Computed values

| Compound | Space group | Functional | Calculated band gap [eV] | measured |
|---|---|---|---|---|
| monoclinic Cl3 H1 S3 Zr2 | Cm | r2SCAN meta-GGA | 2.7 | - |
| tetragonal La3 Th1 | I4/mmm | r²SCAN+rVV10 | 0.0 | - |
| Cs2(N3)Cl | P4/mmm | HSE06 hybrid DFT | 5.2 | - |
| half-Heusler LiCdSb | - | r²SCAN+rVV10 | 0.8 | - |
| trirutile ZnTa2O6 | - | DD-r²SCANH with spin-orbit coupling | 5.1 | ZnTa2O6 (Pbcn): band gap = 4.36 eV |
| rhombohedral Au1 Pd3 Th3 | R-3 | GGA-PBE | 0.0 | - |
| InZrS2 | P-3m1 | r2SCAN meta-GGA | 0.0 | - |
| monoclinic Cl1 I1 Si1 | P21/m | HSE06 hybrid DFT | 2.0 | - |
| tetragonal F6 Mg1 Ra2 | I4/mmm | HSE06 hybrid DFT | 8.5 | - |
| La3GaO6 | Cmc21 | HSE06 hybrid DFT | 5.5 | - |
| cubic Al1 Cs2 H6 Tl1 | Fm-3m | HSE06 hybrid DFT | 1.8 | - |
| orthorhombic O5 V2 | Pmc21 | r2SCAN meta-GGA | 2.0 | O5 V2 (orthorhombic Pmmn): optical gap = 2.11 eV (powder, 300 K, UV-vis diffuse reflectance) |
| trigonal Au1 Sb1 Te1 | P-3m1 | r²SCAN+rVV10 | 0.0 | - |
| cubic Y2O3 | Ia-3 | HSE06 hybrid DFT | 5.7 | band gap = 5.6 eV (approximate value) |
| L10 AgAu | P4/mmm | r2SCAN meta-GGA | 0.0 | - |
| rhombohedral Br1 F2 Rb1 | R-3m | r²SCAN+rVV10 | 3.4 | - |